ordered In0.5Al0.5As (space group F-43m, #216) / MACE-MPA-0+D3(BJ) (machine-learned potential) / atomic volume: 25 Å³ per atom
hcp yttrium (space group P63/mmc, #194) / GGA-PBEsol / atomic volume: 31 Å³ per atom; vs experimental value: volume 33.79 Å³/atom (diffraction)
ordered Hg0.25Mg0.75S0.75Se0.25 (space group P3m1, #156) / PET-OMat-S (machine-learned potential) / atomic volume: 25 Å³ per atom
YCu4Al8 (space group I4/mmm), +2% biaxial strain in the (100) plane / SevenNet-l3i5 (machine-learned potential) / atomic volume: 16 Å³ per atom
BiCa4As (space group I4mm, #107), under 2 GPa pressure / PET-OMAD-S (machine-learned potential) / atomic volume: 28 Å³ per atom
ordered W0.5Mo0.5PI (space group Pmc21, #26), -4.5% biaxial strain parallel to (010) / r²SCAN+D3(BJ) / atomic volume: 21 Å³ per atom
Ge4S3Se (space group Cmmm) / GGA-PBEsol / atomic volume: 20 Å³ per atom
GeSSe (space group C2/m, #12) / r²SCAN+D3(BJ) / atomic volume: 21 Å³ per atom
ordered Si0.5Ge0.5 (space group I212121, #24) / GGA-PBEsol / atomic volume: 21 Å³ per atom
ordered NaTa0.5Nb0.5O3 (space group C2, #5) / GGA-PBEsol / atomic volume: 14 Å³ per atom
CuCoFeF6 (space group P321) / PBE+U / atomic volume: 12 Å³ per atom
MgZnTe2 (space group P3m1), -2.4% biaxial strain in the (0001) plane / LDA / atomic volume: 29 Å³ per atom